In the lab, unstrained WP (Pnma) shows a volume of 14.39 Å³/atom (diffraction). When MnP-type tungsten monophosphide (space group Pnma) (+4.5% (001) biaxial strain) is calculated with vdW-DF3-opt2, the volume is 15.3 A^3/atom.
When BeAg2GeS4 (space group I-4) is calculated with rSCAN (remark: doubtful: it includes the strain energy of another functional's geometry), the E_form is -0.55 eV/atom.
When orthorhombic AgGaTi (space group Amm2) is calculated with MS-B86bl, the N(E) within ~0.4 eV of EF is 0.700 states/eV per atom.
When hexagonal AlC2Nb4P (space group P-6m2) is calculated with PET-MAD-S 1.6 (machine-learned potential), the E_form is -0.77 eV/atom.
When Ba4Se3Te (space group Pmmm) is calculated with r²SCAN, the E_form is -2.30 eV/atom.
When CaCo3B (space group Pm-3m) is calculated with r2SCAN+SOC (remark: doubtful: the run may have ended in a false, metastable or unconverged electronic or spin state), the magnetic moment is 0.71 μB/atom.
We ran r²SCAN on tetragonal Al2Mg2Ni3Pd (space group I4mm) and found that its E_form is -0.51 eV/atom.
When orthorhombic AlHg2KS4 (space group I222) (under 0.5 GPa) is calculated with r²SCAN, the volume is 25.6 A^3/atom.
We ran RS-DDH on rhombohedral lithium carbodiimide (Li2CN2) (space group R-3m) and found that its calculated band gap is 6.61 eV.
When hexagonal AuCu (space group P6/mmm) is calculated with PET-OMat-S (machine-learned potential) (remark: without LO-TO splitting), the highest-frequency Γ mode without LO–TO splitting is 228 1/cm.
We ran r2SCAN50 on triclinic AsF2O2Sb (space group P1) (remark: doubtful: it includes the strain energy of another functional's geometry) and found that its AsOF–SbOF mixing energy (P21 endmembers as reference) is -15.50 meV atom⁻¹.
When Hf3VC2N2 (space group P4mm) is calculated with PBEsol+DMFT, the calculated band gap is 0.00 eV.